formula	symmetry	system	theory	result	measured
B11 ZrAg	P4/nmm	+3.6% uniaxial strain along [110]	DFT-PBEsol	density of states within about 0.2 eV of the Fermi level 0.571 states/eV per atom; mean Fermi velocity 4.603 10⁵ m/s; Drude plasma energy (mean over directions) 4.425 eV; resistivity times mean free path, ρλ (mean over directions) 13.19 10⁻¹⁶ Ω m²; energy relative to the unstrained cell 11.09 meV/atom; uniaxial stress, positive in tension 5.003 GPa	-
B2 MgLu	-	-	optB88-vdW	density of states within about 0.2 eV of the Fermi level 1.175 states/eV per atom; mean Fermi velocity 3.511 10⁵ m/s	-
rock-salt TaC	Fm-3m	+1.2% uniaxial strain along [001]	DFT-r2SCAN	density of states within about 0.2 eV of the Fermi level 0.305 states/eV per atom; mean Fermi velocity 9.920 10⁵ m/s; Drude plasma energy (mean over directions) 8.379 eV; Drude plasma energy (in the basal plane) 8.416 eV; Drude plasma energy (along c) 8.305 eV; resistivity times mean free path, ρλ (mean over directions) 7.059 10⁻¹⁶ Ω m²	unstrained TaC (Fm-3m): plasma energy = 7.9 eV (fit to optical phase data)
hcp Lu	-	+1% equibiaxial strain in (0001)	DFT-PBEsol	density of states within about 0.2 eV of the Fermi level 1.621 states/eV per atom; mean Fermi velocity 3.108 10⁵ m/s; Drude plasma energy (mean over directions) 4.362 eV; Drude plasma energy (in the basal plane) 3.700 eV; Drude plasma energy (along c) 5.451 eV; resistivity times mean free path, ρλ (mean over directions) 9.549 10⁻¹⁶ Ω m²	-
Pt	Fm-3m	+2.4% shear strain between [110] and [001]	DFT-PBEsol	density of states within about 0.2 eV of the Fermi level 1.761 states/eV per atom; mean Fermi velocity 4.316 10⁵ m/s; Drude plasma energy (mean over directions) 8.877 eV; resistivity times mean free path, ρλ (mean over directions) 3.535 10⁻¹⁶ Ω m²; energy relative to the unstrained cell 1.984 meV/atom; shear stress 1.913 GPa	unstrained Pt (Fm-3m): plasma energy = 6.6 eV (300 K, infrared Drude fit)
L12 Al3Zr	No. 221	-	PW91	density of states within about 0.2 eV of the Fermi level 0.459 states/eV per atom	-
W3Ti2	I4/mmm	on the lattice of W3Mo2	DFT-PBE	density of states within about 0.2 eV of the Fermi level 1.140 states/eV per atom	-
B2 RuHf	No. 221	-	LAK	density of states within about 0.2 eV of the Fermi level 0.151 states/eV per atom; mean Fermi velocity 6.782 10⁵ m/s; shear modulus (Hill average) 111.4 GPa; Young's modulus (Hill average) 280.3 GPa; elastic constant C11 396.5 GPa; elastic constant C12 91.74 GPa	-
MoAg	Pmma	on the lattice of MoIr	PW91+SOC	density of states within about 0.2 eV of the Fermi level 0.680 states/eV per atom; mean Fermi velocity 4.622 10⁵ m/s	-
LaPd2	P6/mmm	-	DFT-r2SCAN	density of states within about 0.2 eV of the Fermi level 0.546 states/eV per atom; mean Fermi velocity 4.619 10⁵ m/s; Drude plasma energy (mean over directions) 4.037 eV; Drude plasma energy (in the basal plane) 4.316 eV; Drude plasma energy (along c) 3.412 eV; resistivity times mean free path, ρλ (mean over directions) 16.52 10⁻¹⁶ Ω m²	-
Ti2AlN	P63/mmc	+2.4% biaxial strain in the (0001) plane	DFT-r2SCAN	density of states within about 0.2 eV of the Fermi level 0.466 states/eV per atom; energy relative to the unstrained cell 15.50 meV/atom; mean in-plane stress, positive in tension 7.815 GPa	-
TiWC2	P-6m2	-	WC	density of states within about 0.2 eV of the Fermi level 0.521 states/eV per atom	-